Simulation summary

Crystal, Space group, Case, Method, Result, experiment
K3BN2, I4/mmm, -, r²SCAN+rVV10, calculated least direct gap 1.78 eV, -
KAsTe3, "P1, No. 1", -, DFT (r2SCAN), energy of formation -0.40 eV/atom, -
Pt4RbP, "C2/m, No. 12", non-spin-polarized, DFT (r2SCAN), energy of formation -0.33 eV/atom, -
skutterudite Os4CeP12, -, -, r²SCAN+rVV10, density 8.03 g/cm³; energy above competing phases -30 meV/atom; cohesive energy 5.50 eV/atom, -
Co3Fe2Sc, "P4/mmm, No. 123", -, DFT (r2SCAN), density 7.26 g/cm³; energy above competing phases 49 meV/atom; cohesive energy 4.79 eV/atom; states at Fermi level 0.17 per eV per atom, -
CrI2, "I41/amd, No. 141", -, r²SCAN+rVV10, largest atomic moment 3.69 μB; magnetisation 0.00 T; lead of parallel spins over the best other order -10 meV per magnetic atom, "CrI2 (Cmc21): ordered moment = 2.95 μB (for Cr, 8 K, time-of-flight neutron powder diffraction)"
Pb2VO4, I4/mmm, -, DFT (r2SCAN), energy of formation -1.77 eV/atom, -
NbTl3S4, "I-43m, No. 217", -, DD-r²SCANH with spin-orbit coupling, excess of the least direct gap over the band gap by DD-r2SCANH 0.31 eV, -